Calculations on Cu₂MgBaP₂ [P3̄m1] (ε_biax = +3% in the (101̄0) plane) with WC yield an electronic density of states near the Fermi level (within about 0.2 eV) of 0.148 states/eV per atom. Calculations on GaNaS₂ [I4̄2d] with SCAN yield a V/N of 23 Å³ per atom. With PBEsol+DMFT, we obtain for Ni₂TaB₄ [Immm] (at a pressure of 4.5 GPa) a maximum dynamically screened moment of a d shell in the paramagnetic state of 0.059 μ_B, a largest unscreened (instantaneous) d-shell local moment of 1.056 μ_B and a quasiparticle mass renormalization of 1.173. With r2SCAN, we obtain for Pb₂GeO₄ [P2₁/c] a ρ of 8.089 g/cm³, a mean nearest-neighbour distance of 1.923 Å, a unit cell dimension a of 5.936 Å, a b-axis lattice constant of 7.495 Å, a lattice constant c of 11.58 Å and a lattice parameter β (conventional cell) of 118.6 degrees. Calculations on CsHfCl3 [P63/mmc] with HSE06 yield a calculated energy band gap of 0.0 eV. With PET-OMat-S (machine-learned potential), we obtain for Ti2CN [P3m1] a V/N of 10 Å³ per atom. Calculations on AlB₂N₃ [C2/m] with vdW-DF yield a conduction-band effective mass of 0.53 m₀. Calculations on Ba₄SrPbN₂Bi₂ [Cmmm] with SOGGA yield an enthalpy of formation of -0.7 eV per atom. With PBEsol, we obtain for BiCd₂AcO₆ [R3] (remark: without LO-TO splitting) a maximum zone-center phonon frequency (no LO-TO splitting) of 573 1/cm. With OFR2, we obtain for YGeTaO₆ [P4₂nm] (at the lattice parameters of ScGeTaO₆) a calculated energy band gap of 2.9 eV. With PBEsol, we obtain for HgPb₄S₅ [I4/mmm] a V/N of 25 Å³ per atom. With HSE06, we obtain for Zr2Cu2GeSiSb2 [P-4m2] an elastic modulus C33 of 128.9 GPa, an elastic modulus C44 of 62.80 GPa, a Hill-averaged Poisson ratio of 0.265, a polycrystalline longitudinal sound velocity of 5.060 km s⁻¹, a polycrystalline shear wave velocity of 2.861 km s⁻¹ and a θ_D from the mean sound velocity of 358.6 K. Calculations on NiSrF₆ [R3̄] with PBEsol yield a V/N of 13 Å³ per atom. In experiments on NiSrF6 (R-3m), the volume is 12.02 Å³/atom (diffraction). Calculations on AlSnIr₂Fe₂Ti₂ [P4̄m2] (uniaxial strain ∥ [110]: -2%) with PBEsol yield an electronic density of states near the Fermi level (within about 0.2 eV) of 0.339 states/eV per atom, a spin polarization near E_F of 56.78 %, a largest local magnetic moment (spin contribution) of 0.575 μ_B, an elastic strain energy of 3.509 meV per atom and an applied uniaxial stress (σ > 0 for tension) of -4.633 GPa. Calculations on CuTi [Pm-3m] (on the lattice of CuHf) with r2SCAN yield an elastic modulus C12 of 57.48 GPa, an elastic modulus C44 of 47.77 GPa, a largest local magnetic moment (spin contribution) of 0.728 μ_B, a Hill-averaged Poisson ratio of 0.302, a polycrystalline longitudinal sound velocity of 4.441 km s⁻¹ and a polycrystalline shear wave velocity of 2.363 km s⁻¹. Experiment gives unstrained CuTi (amorphous) a Poisson's ratio of 0.36 (293 K). With MACE-MPA-0 (machine-learned potential), we obtain for PbMg₄ [P3̄m1] a wavenumber of the lowest-lying optical phonon at the Brillouin zone centre (negative if imaginary) of 37.47 1/cm. Calculations on Se [C2/c] with PBEsol+D3 yield a conduction-band effective mass of 0.25 m₀. With MS0, we obtain for AlGa₄InSb₆ [Pmm2] a calculated energy band gap of 0.3 eV. With HSE06, we obtain for Ba3BiAs4 [Immm] (+1.5% uniaxial strain along [001]) (remark: doubtful) an electronic density of states near the Fermi level (within about 0.2 eV) of 0.204 states/eV per atom. With HSE06+D3(BJ), we obtain for Re₂Mo₂S₅TeSe₂ [Pm] (uniaxial strain ∥ [100]: +1%) an electronic density of states near the Fermi level (within about 0.4 eV) of 0.308 states/eV per atom, an elastic strain energy of 0.823 meV per atom and an applied uniaxial stress (σ > 0 for tension) of 1.496 GPa. With HSE06, we obtain for NbIrPb [F-43m] a calculated minimum direct band gap of 1.908 eV, a Hill-averaged shear modulus G_H of 66.09 GPa, a VRH Young's modulus of 176.8 GPa, an elastic modulus C11 of 271.3 GPa, an elastic modulus C12 of 136.6 GPa and an elastic modulus C44 of 65.25 GPa. Calculations on PdGe3P4 [I-42m] with SCAN (remark: doubtful: it includes the strain energy of another functional's geometry) yield an enthalpy of formation of -0.1 eV per atom. Calculations on Si₂C₃ [Imm2] with HSE06 yield an electronic density of states near the Fermi level (within about 0.2 eV) of 0.082 states/eV per atom. Calculations on Nb₂Ti₄W₂Ta [C2/m] with r2SCAN yield a mean bond length between the Nb site and its 14 nearest neighbours of 2.998 Å. Calculations on PbGe₄S₂Te₃ [Cm] with SevenNet-l3i5 (machine-learned potential) yield a bulk modulus B of 28 GPa. Calculations on SnS₂O₈ [C2/m] (at a pressure of 2 GPa) with HSE06 yield a conduction-band effective mass of 0.69 m₀. With SOGGA, we obtain for Cu2CaGeSe4 [I-42m] a conduction-band effective mass of 0.13 m₀. Calculations on BiZnSrSb [I4/mmm] with PBEsol yield a V/N of 28 Å³ per atom. Calculations on VRuCoPt [Pmmm] with AM05 yield an enthalpy of formation of -0.3 eV per atom. Calculations on Cu₂ZnMnTe₄ [P4̄2m] with BEEF-vdW (remark: not the ground state) yield a net magnetization of 0.0 μ_B/atom. With PET-OMat-S (machine-learned potential), we obtain for CaCePd2As2 [Pmma] (-2.4% uniaxial strain along [001], other dimensions held) an elastic strain energy of 6.435 meV per atom and an applied uniaxial stress (σ > 0 for tension) of -4.159 GPa. Calculations on NiPdCo₂Fe₄ [P4mm] (+2% strain along [110], no Poisson relaxation) with PBEsol yield a mean nearest-neighbour distance of 2.454 Å, a minimum first-shell coordination distance d_min of Co of 2.384 Å and a first-shell Co bond distance (max.) of 2.927 Å.